First-principles data

MgAuPdZn (space group F-43m)
functional: MACE-MPA-0 (machine-learned potential)
remark: without LO-TO splitting
highest Γ-point phonon frequency: 236 cm-1

SrSiO3 (space group P212121), on the lattice of BaSiO3
functional: DFT (PBEsol)
remark: without LO-TO splitting
highest Γ-point phonon frequency: 1015 cm-1

tetragonal LaRu2Sb2 (space group No. 139)
functional: HSEsol
remark: without LO-TO splitting
highest Γ-point phonon frequency: 267 cm-1

hexagonal TaNiP (space group No. 194)
functional: PET-OMat-S (machine-learned potential)
remark: without LO-TO splitting
highest Γ-point phonon frequency: 487 cm-1

monoclinic TiSiTa2C4 (space group No. 10)
functional: DFT (PBEsol)
remark: without LO-TO splitting
highest Γ-point phonon frequency: 772 cm-1

cubic MgMo2S4 (space group No. 227)
functional: DFT (r2SCAN)
remark: without LO-TO splitting
highest Γ-point phonon frequency: 434 cm-1

SnSi7 (space group Amm2), +1.5% uniaxial strain along [001]
functional: DFT (PBEsol)
remark: without LO-TO splitting
highest Γ-point phonon frequency: 482 cm-1

rhombohedral In2S2Se (space group No. 166)
functional: vdW-DF-cx
remark: without LO-TO splitting
highest Γ-point phonon frequency: 280 cm-1

triclinic Mg2Hg4Se3S3 (space group No. 1)
functional: PET-OMAD-S (machine-learned potential)
remark: without LO-TO splitting
highest Γ-point phonon frequency: 346 cm-1

monoclinic GaAl2As2P (space group No. 8)
functional: DFT (r2SCAN)
remark: without LO-TO splitting
highest Γ-point phonon frequency: 420 cm-1

tetragonal MgIn2Se4 (space group No. 97)
functional: DFT (r2SCAN)
remark: without LO-TO splitting
highest Γ-point phonon frequency: 253 cm-1

LaCu2Zn2 (space group I4/mmm), +1% biaxial strain in the (110) plane
functional: PET-OMAD-S (machine-learned potential)
remark: without LO-TO splitting
highest Γ-point phonon frequency: 189 cm-1

rhombohedral Ag3AuSe2 (space group No. 155), uniaxial strain ∥ [11-20]: +1%
functional: DFT (r2SCAN)
remark: without LO-TO splitting
highest Γ-point phonon frequency: 203 cm-1

rhombohedral B7N2P4As (space group No. 160)
functional: PET-OMat-S (machine-learned potential)
remark: without LO-TO splitting
highest Γ-point phonon frequency: 964 cm-1

rhombohedral Sr2AsCl (space group No. 166), +3% equibiaxial strain in (0001)
functional: DFT-LDA
remark: without LO-TO splitting
highest Γ-point phonon frequency: 157 cm-1

tetragonal CaZrIr2Al (space group No. 119)
functional: SOGGA11
remark: without LO-TO splitting
highest Γ-point phonon frequency: 306 cm-1

rhombohedral ZrS2 (space group No. 166), under 1.5 GPa
functional: rev-vdW-DF2
remark: without LO-TO splitting
highest Γ-point phonon frequency: 324 cm-1
experiment: ZrS2 (1T trigonal (phase I), P-3m1) at ambient pressure: highest zone-centre phonon = 332.7 cm⁻¹ (powder, Raman scattering)

Nb2V3Al (space group R-3m)
functional: PET-OMAD-S (machine-learned potential)
remark: without LO-TO splitting
highest Γ-point phonon frequency: 442 cm-1

AlB2-type ScZn2, -2% equibiaxial strain in (0001)
functional: DFT (r2SCAN)
remark: without LO-TO splitting
highest Γ-point phonon frequency: 245 cm-1

PbCdSn2Te4 (space group P2/m), -2.4% uniaxial strain along [001]
functional: BEEF-vdW
remark: without LO-TO splitting
highest Γ-point phonon frequency: 110 cm-1

orthorhombic YSbO4 (space group No. 65)
functional: DFT (r2SCAN)
remark: without LO-TO splitting
highest Γ-point phonon frequency: 765 cm-1

MoMn2Pt (space group P4/mmm)
functional: PET-OMat-S (machine-learned potential)
remark: without LO-TO splitting
highest Γ-point phonon frequency: 234 cm-1

tetragonal LaCuZnGa2 (space group No. 119)
functional: DFT (PBEsol)
remark: without LO-TO splitting
highest Γ-point phonon frequency: 215 cm-1

tetragonal Ca2Ag2SeTeF2 (space group No. 99)
functional: hybrid DFT (HSE06)
remark: without LO-TO splitting
highest Γ-point phonon frequency: 287 cm-1

monoclinic LaSe2 (space group No. 12)
functional: WC
remark: without LO-TO splitting
highest Γ-point phonon frequency: 215 cm-1

MgBe2P2 (space group P-3m1)
functional: PET-OMAD-S (machine-learned potential)
remark: without LO-TO splitting
highest Γ-point phonon frequency: 538 cm-1

NaAg2TlCl6 (space group R3)
functional: DFT (r2SCAN)
remark: without LO-TO splitting
highest Γ-point phonon frequency: 242 cm-1

cubic Cs2AgBiCl6
functional: DFT (PBEsol)
remark: without LO-TO splitting
highest Γ-point phonon frequency: 274 cm-1
experiment: highest zone-centre phonon = 282 cm⁻¹ (powder, Raman)

hexagonal Na3Sr3AsSb2 (space group No. 189)
functional: DFT (r2SCAN)
remark: without LO-TO splitting
highest Γ-point phonon frequency: 202 cm-1

rhombohedral Pb8S3Se4Te (space group No. 160)
functional: DFT (PBEsol)
remark: without LO-TO splitting
highest Γ-point phonon frequency: 215 cm-1

monoclinic Ba2Sr2AsSbI2 (space group No. 10), cell parameters taken from Ba2Sr2AsSbBr2
functional: DFT (PBEsol)
remark: without LO-TO splitting
highest Γ-point phonon frequency: 153 cm-1

ZnAsI (space group Cmcm)
functional: DFT-LDA
remark: without LO-TO splitting
highest Γ-point phonon frequency: 284 cm-1